Computed values

At the r²SCAN level, LaV3O9 in C2221 shows a cell volume per atom of 16 A^3/atom.
According to r2SCAN+rVV10, Y₅Si₃ in No. 193 has a cell volume per atom of 25 A^3/atom.
At the r2SCAN+U level, Na2Ni3O5 in C2/m shows a cell volume per atom of 10 A^3/atom.
According to HSE, Ag2ZnSiSe4 in I-4 has a cell volume per atom of 24 A^3/atom.
According to PBE0, Sr₄CdO₅ in No. 87 has a cell volume per atom of 16 A^3/atom.
According to r²SCAN, MnCo₂Ga₄ in No. 71 has a cell volume per atom of 14 A^3/atom.
At the r²SCAN level, Ca₂AlTaO₆ in No. 14 shows a cell volume per atom of 11 A^3/atom.
According to r²SCAN, Ta₇Al₁₄C₁₈ in No. 1 (no spin) has a cell volume per atom of 11 A^3/atom.
According to r²SCAN, ScMgCo4B4 in I41/amd (no spin) has a cell volume per atom of 10 A^3/atom.
At the r2SCAN+rVV10 level, La₂SnSe₅ in No. 55 shows a cell volume per atom of 26 A^3/atom.
At the r²SCAN level, La₃SnO₆ in No. 146 shows a cell volume per atom of 17 A^3/atom.
At the r2SCAN+rVV10 level, Y3Te4 in Pbam shows a cell volume per atom of 33 A^3/atom.
At the HSE level, Mg₃Se₂S in No. 36 shows a cell volume per atom of 25 A^3/atom.
According to r²SCAN, LaSb3O9 in Cmcm has a cell volume per atom of 13 A^3/atom. When LaSb3O9 (P21/m) is measured, the volume is 13.25 Å³/atom (293 K, diffraction).
According to r²SCAN, Ta₅Ge₂As in No. 140 has a cell volume per atom of 16 A^3/atom.
At the r2SCANh level, Ag₃BiSe₄ in No. 14 shows a cell volume per atom of 25 A^3/atom.